Computed values

Compound & Symmetry & Case & experimental value & Theory & Remark & Result \\
\hline
rhombohedral tantalum tungsten molybdenum carbide TaWMoC2 & R3m, #160 & - & - & PBEsol & - & N(E) within ~0.2 eV of EF 0.494 states/eV per atom; polycrystalline shear modulus in the Voigt-Reuss-Hill approximation 142.9 GPa; VRH Young's modulus 372.2 GPa; c11 531.6 GPa; c12 181.3 GPa; c13 226.6 GPa \\
2H-aluminium nitride & - & (0001)-plane biaxial strain: -2.25%, cell clamped out of plane & - & LDA & doubtful & effective mass of electrons 0.34 m_e \\
NaCl-type scandium monoantimonide & - & at 3 gigapascals & - & LDA & - & N(E) within ~0.2 eV of EF 0.183 states/eV per atom; mean Fermi speed 7.208 10⁵ m/s \\
tetragonal LiZnPS4 (lithium zinc thiophosphate) & I-4, #82 & at 1.5 gigapascals & LiZnPS4 (I-4) at ambient pressure: volume = 20.96 Å³/atom (diffraction) & PET-MAD-S 1.6+D3(BJ) (machine-learned potential) & - & V/N 20 Å3/atom \\
MgHg2Te3 & I-4m2 & on the lattice of MgCd2Te3 & - & HSE06@PBE & - & calculated smallest valence-to-conduction band gap at the same k-point 0.931 eV \\
stannite CZGeS & I-42m, #121 & - & - & PBEsol & - & V/N 18 Å3/atom \\
trigonal CdMgSSe & P3m1, #156 & - & - & PET-OMAD-S (machine-learned potential) & - & enthalpy of formation -0.9 eV/atom \\
rorisite (CaClF) & - & at 6 gigapascals & - & PBEsol & - & lowest optical phonon frequency at Γ (imaginary shown as negative) 160.7 1/cm; orientation-averaged phonon thermal conductivity at 300 K 6.721 W m⁻¹ K⁻¹; phonon thermal conductivity perpendicular to the c-axis at 300 K 7.598 W m⁻¹ K⁻¹; κL along the c axis at 300 K 4.966 W m⁻¹ K⁻¹; orientation-averaged phonon thermal conductivity at 300 K for isotopically pure material 6.892 W m⁻¹ K⁻¹ \\